First-principles data

Formula	Symmetry	System	Functional	Remark	Result	measured
Mg₂PbAsBr₃	P4/mmm	-	DFT-LDA	-	volumetric mass density 5.166 g cm⁻³; mean nearest-neighbor separation 2.828 angstrom; lattice parameter along the a axis 5.656 angstrom; cell parameter along the c axis 5.732 angstrom; As-site bond length averaged over the 6 nearest neighbours 2.841 angstrom	-
ordered NbAs₀.₅P₁.₅	Cm	uniaxially strained by -0.75% along [001]	GGA-PBE	-	maximum distance from P to its first-shell neighbors 2.966 angstrom; mean transverse strain ε_trans 0.162 %	-
double perovskite Ba₂CaMoO₆	-	-	HSE06@PBE	-	computed min. direct gap 4.009 eV	-
ordered Ge₀.₂₅Si₀.₇₅O₂	P321	-	GGA-PBEsol	-	cell volume per atom 16 Å³/atom	-
MgSnN₂	P3m1	-	LAK	doubtful: the gap is so narrow that the bands may be inverted	directionally averaged hole effective mass (harmonic mean) 0.318 mₑ	-
Si5GeN8	Pm	-	SevenNet-0 (machine-learned potential)	-	cell volume per atom 11 Å³/atom	-
ordered Ta₀.₅Nb₀.₅P	C2	-	DFT-LDA	-	formation energy from the elements -1.1 eV atom⁻¹	-
Ni₆Si₂Ge	P6̄	under an applied pressure of 10 GPa	SevenNet-l3i5 (machine-learned potential)	-	cell volume per atom 11 Å³/atom	-
Y₂PCl₃	P4/mmm	-	PET-MAD-S 1.6 (machine-learned potential)	-	cell volume per atom 27 Å³/atom	-
ScAlO₃	R3c	-	GLLB-SC	-	directionally averaged hole effective mass (harmonic mean) 1.100 mₑ	-
Ta₂O₅	Cmmm	-	PBE+D3(BJ)	-	computed energy band gap 2.2 eV	Ta2O5 (phase not stated): band gap = 3.9 eV
Li₄AgInGe₂	R3̄m	-	PET-OMat-S (machine-learned potential)	-	c44 12.95 GPa	-
Mo2O3S3	C2/m	at 7.5 GPa	CHGNet 0.3.0 (machine-learned potential)	-	cell volume per atom 18 Å³/atom	-
WMoO4	Cm	at 3 GPa	DFT-LDA	-	computed min. direct gap 1.286 eV	-
Ge3Si5	Cmm2	-	SCAN	-	cell volume per atom 21 Å³/atom	-
ZnAl₂O₄ spinel	-	-	MACE-MPA-0 (machine-learned potential)	-	cell volume per atom 10 Å³/atom	volume = 9.44 Å³/atom (diffraction)
C15 ZrZn₂	-	under an applied pressure of 5 GPa	GGA-PBEsol	without LO-TO splitting	ω_max(Γ) 296 cm-1	-
zinc-blende AlP	-	-	PBE+D3	without LO-TO splitting	ω_max(Γ) 434 cm-1	zone-centre TO phonon = 54.6 meV (300 K)
Pt₂Au	P3̄m1	-	GGA-PBEsol	-	average DOS within approximately ±0.2 eV of the Fermi level 1.171 states/eV per atom; average electron speed at the Fermi level 4.177 10⁵ m/s	-
NbSiC₂	P6₃mc	-	DFT-LDA	-	B0 208 GPa	-
CsNiCl₃	P6₃/mmc	-	r2SCAN meta-GGA	-	highest spin moment of any atom 1.558 Bohr magnetons	ordered moment = 1.1 μB (for Ni, neutron diffraction)
Ti3MoN2	Pc	-	GGA-PBE	-	average DOS within approximately ±0.4 eV of the Fermi level 0.587 states/eV per atom; energy relative to the ordered Imm2 structure -12.55 meV/atom	-
Ti₇CN₆	R3̄m	uniaxially strained by -3.6% along [11̄00]	PET-MAD-S 1.6 (machine-learned potential)	-	cell volume per atom 9 Å³/atom	-
8H-ZnS	-	(0001) in-plane biaxial strain of +1.6%	HSE06@PBE	-	computed min. direct gap 3.138 eV	unstrained ZnS (8H, P63mc): band gap = 3.83 eV
ordered Cd₀.₅Zn₀.₅O	P3m1	-	MACE-MPA-0 (machine-learned potential)	-	G_VRH 26.46 GPa; Hill-averaged Young's modulus 73.27 GPa; c11 138.7 GPa; c12 83.04 GPa; c13 83.83 GPa; c33 181.1 GPa	-
In2SeS	-	sheet, +2.4% biaxial strain in its plane	GGA-PBEsol	without LO-TO splitting	ω_max(Γ) 257 cm-1	-
CuZn₃Sn₂	Pmm2	(100) in-plane biaxial strain of +1%	SevenNet-0 (machine-learned potential)	-	cell volume per atom 20 Å³/atom	-
fcc ScH₂	-	-	GGA-PBEsol	-	cell volume per atom 9 Å³/atom	volume = 9.12 Å³/atom (diffraction)
CrH₂	Fm3̄m	-	r2SCAN meta-GGA	not the ground state; doubtful	aggregate compressional wave velocity VP 6.309 km/s; transverse elastic wave velocity in the polycrystal 3.858 km/s; Debye temperature derived from elastic moduli 666.8 K	-
Sn₃GeSi₂N₈	Imm2	+1.12% shear, axes [001] and [010]	MACE-MPA-0+D3(BJ) (machine-learned potential)	-	ΔE vs. the undeformed cell 0.608 meV/atom; stress in shear 1.582 GPa	-
CsO3Cl	Pnma	-	GGA-PBEsol	-	computed energy band gap 5.6 eV	-
TiSi₃O₈	Immm	-	HSE06 hybrid DFT	-	computed min. direct gap 3.618 eV	-